First-principles data

compound & symmetry & system & theory & result & measured \\
\hline
monoclinic VSnS$_4$ & P2/m & - & PBE+D3(BJ) & lattice parameter a 5.414 Å; cell parameter along the b axis 3.446 Å; c-axis length 6.267 Å; mass density 4.231 g cm⁻³; avg. NN distance r$_{NN}$ 2.411 Å; interaxial angle β in the conventional cell 90.69 deg & - \\
orthorhombic GaAl$_2$As$_3$ & Imm2 & - & PBEsol & lattice parameter a 4.024 Å; cell parameter along the b axis 12.06 Å; c-axis length 5.683 Å; mass density 4.195 g cm⁻³; avg. NN distance r$_{NN}$ 2.461 Å; minimum atomic pair distance r$_{min}$ 2.460 Å & - \\
monoclinic W$_2$Mo$_3$ & C2/m & - & PBEsol & lattice parameter a 12.94 Å; cell parameter along the b axis 4.447 Å; c-axis length 2.717 Å; mass density 14.06 g cm⁻³; avg. NN distance r$_{NN}$ 2.717 Å; interaxial angle β in the conventional cell 98.03 deg & - \\
Sr2CaF6 & P-3m1 & - & LDA & lattice parameter a 3.933 Å; c-axis length 9.601 Å; mass density 4.252 g cm⁻³; avg. NN distance r$_{NN}$ 2.365 Å; minimum atomic pair distance r$_{min}$ 2.278 Å & - \\
trigonal CdZnO$_2$ & P3m1 & - & PBE & lattice parameter a 3.437 Å; c-axis length 17.01 Å & - \\
trigonal Hf$_5$Se$_6$Te$_4$ & P3m1 & - & PBE+D3(BJ) & lattice parameter a 3.770 Å; c-axis length 31.60 Å & - \\
rhombohedral Hf$_3$S$_5$Se & R3 & - & r2SCAN+D3(BJ) & lattice parameter a 6.304 Å; c-axis length 17.83 Å; mass density 6.289 g cm⁻³; avg. NN distance r$_{NN}$ 2.546 Å; avg. interlayer spacing 5.944 Å & - \\
hexagonal WC & P$\bar{6}$m2 & nitrogen substitutional on carbon, 1 in 18 & PBEsol & lattice parameter a 2.900 Å; c-axis length 2.829 Å; ⟨d⟩ from the doped site to its 6 NNs 2.195 Å; change in average atomic volume -0.191 % & - \\
TiIrO4 & Cmmm & - & PBEsol & lattice parameter a 6.415 Å; cell parameter along the b axis 6.454 Å; c-axis length 3.065 Å & - \\
rhombohedral GaAl$_3$As$_3$Bi & R3m & zinc substitutional on gallium, 1 in 4 & r2SCAN & lattice parameter a 4.098 Å; c-axis length 40.96 Å; ⟨d⟩ from the doped site to its 4 NNs 2.466 Å; change in average atomic volume -0.555 % & - \\
YPbPS & - & film, in (110) orientation,, about 12 Å thick (on the ordered crystal's own axes) & PBE & lattice parameter a 5.806 Å; cell parameter along the b axis 5.835 Å; avg. NN distance r$_{NN}$ 2.817 Å; vertical distance between the top and bottom atoms 8.872 Å & - \\
GaSe & - & lead substitutional on gallium in a sheet, under +2% of biaxial strain in its plane, 1 in 18 & PBEsol & lattice parameter a 3.827 Å; vertical distance between the top and bottom atoms 5.033 Å; ⟨d⟩ from the doped site to its 4 NNs 2.779 Å; per-atom area change ΔA/A$_0$ 0.000 % & - \\
rhombohedral W$_4$Mo & R$\bar{3}$m & niobium substitutional on molybdenum, 1 in 7 & PBEsol & lattice parameter a 4.460 Å; c-axis length 13.65 Å; ⟨d⟩ from the doped site to its 8 NNs 2.744 Å; change in average atomic volume 0.339 % & - \\
LuScO2Br2 & P4mm & Se substituting for Br (8-fold site), 1 in 8 & PBE+D3(BJ) & lattice parameter a 3.679 Å; c-axis length 8.152 Å; ⟨d⟩ from the doped site to its 8 NNs 3.035 Å; change in average atomic volume -0.941 % & - \\
monoclinic SnGe$_3$Si$_2$N$_8$ & Pm & aluminum substitutional on germanium (site 1 of 3), 11.1% Al & PBEsol & lattice parameter a 8.005 Å; cell parameter along the b axis 3.080 Å; c-axis length 8.106 Å; ⟨d⟩ from the doped site to its 4 NNs 1.890 Å; change in average atomic volume 0.477 % & - \\
rhombohedral GeSb$_2$Te$_4$ & R3m & silver substitutional on germanium, 1 in 4 & rev-vdW-DF2 & lattice parameter a 4.265 Å; c-axis length 40.85 Å; ⟨d⟩ from the doped site to its 3 NNs 2.851 Å; change in average atomic volume -1.629 % & - \\
orthorhombic MoReS$_2$Te$_2$ & Imm2 & antimony substitutional on rhenium, 1 in 4 & r2SCAN & lattice parameter a 7.508 Å; cell parameter along the b axis 7.330 Å; c-axis length 10.34 Å; ⟨d⟩ from the doped site to its 3 NNs 2.707 Å; change in average atomic volume 6.618 % & - \\
trigonal HfSnSSe$_3$ & P3m1 & nitrogen substitutional on sulfur, 1 in 4 & PBE+D3(BJ) & lattice parameter a 3.693 Å; c-axis length 11.87 Å; ⟨d⟩ from the doped site to its 3 NNs 2.184 Å; change in average atomic volume -3.267 % & - \\
TlBiS2 & R-3m & P substituting for S, under +1.5% of biaxial strain in the (0001) plane, 12.5% P & PBE & lattice parameter a 4.219 Å; c-axis length 21.53 Å; ⟨d⟩ from the doped site to its 6 NNs 3.007 Å; change in average atomic volume -2.143 % & - \\
CoFe & - & film, in (010) orientation,, about 10 Å thick ({110} on the underlying cubic axes) & PBEsol & lattice parameter a 2.777 Å; cell parameter along the b axis 3.938 Å; avg. NN distance r$_{NN}$ 2.390 Å; vertical distance between the top and bottom atoms 8.133 Å & - \\
Sb4Se3Te3 & P-1 & - & PBEsol & lattice parameter a 4.139 Å; cell parameter along the b axis 7.121 Å; c-axis length 10.23 Å & - \\
ε-InSe & - & - & PBE+D3(BJ) & lattice parameter a 4.037 Å; c-axis length 16.61 Å; mass density 5.490 g cm⁻³; avg. NN distance r$_{NN}$ 2.661 Å; avg. interlayer spacing 8.306 Å & a = 4.005, c = 16.64 Å (X-ray diffraction); InSe (phase not stated): density = 5.55 g/cm³ \\
orthorhombic Ca$_2$AuAs & Immm & sodium substitutional on calcium, under -3% of biaxial strain in the (110) plane (on the ordered crystal's own axes), 25% Na & PBEsol & lattice parameter a 4.904 Å; cell parameter along the b axis 5.072 Å; c-axis length 6.936 Å; ⟨d⟩ from the doped site to its 14 NNs 3.239 Å; change in average atomic volume -1.582 % & - \\
monoclinic As$_4$P$_3$Cl$_3$ & Pc & antimony substitutional on phosphorus (site 1 of 3), 1 in 12 & PBE+D3(BJ) & lattice parameter a 3.664 Å; cell parameter along the b axis 9.980 Å; c-axis length 13.37 Å; ⟨d⟩ from the doped site to its 3 NNs 2.658 Å; change in average atomic volume 0.665 % & - \\
rhombohedral Ge$_5$Si$_3$ & R3m & - & r2SCAN & lattice parameter a 3.942 Å; c-axis length 38.61 Å & - \\
BiSbSeTe2 & Pm & As substituting for Te (site 4 of 4), 12.5% As & r2SCAN+D3(BJ) & lattice parameter a 7.299 Å; cell parameter along the b axis 4.211 Å; c-axis length 10.31 Å; ⟨d⟩ from the doped site to its 6 NNs 2.989 Å; change in average atomic volume -4.172 % & - \\
NbWS2Se2 & P-6m2 & - & PBE+D3(BJ) & lattice parameter a 3.272 Å; c-axis length 12.39 Å & - \\
rhombohedral ZnCdGeSiO$_6$ & R3 & gallium substitutional on cadmium, 1 in 4 & r2SCAN & lattice parameter a 4.943 Å; c-axis length 14.45 Å; ⟨d⟩ from the doped site to its 6 NNs 2.262 Å; change in average atomic volume -0.220 % & - \\
orthorhombic Ge$_3$Si$_5$ & Pmm2 & under +1.5% of biaxial strain in the (001) plane & PBEsol & lattice parameter a 3.969 Å; cell parameter along the b axis 7.935 Å; c-axis length 5.456 Å & - \\
tetragonal SnSi$_5$ & I$\bar{4}$m2 & - & PBEsol & lattice parameter a 3.968 Å; c-axis length 16.89 Å; mass density 3.235 g cm⁻³; avg. NN distance r$_{NN}$ 2.405 Å; shortest distance between non-H atoms 2.376 Å & - \\
orthorhombic TiTaAl$_4$ & Amm2 & - & r2SCAN & lattice parameter a 3.981 Å; cell parameter along the b axis 3.909 Å; c-axis length 12.16 Å & - \\
trigonal Cd$_2$ZnS$_2$Se & P3m1 & - & PBEsol & lattice parameter a 4.053 Å; c-axis length 20.21 Å & - \\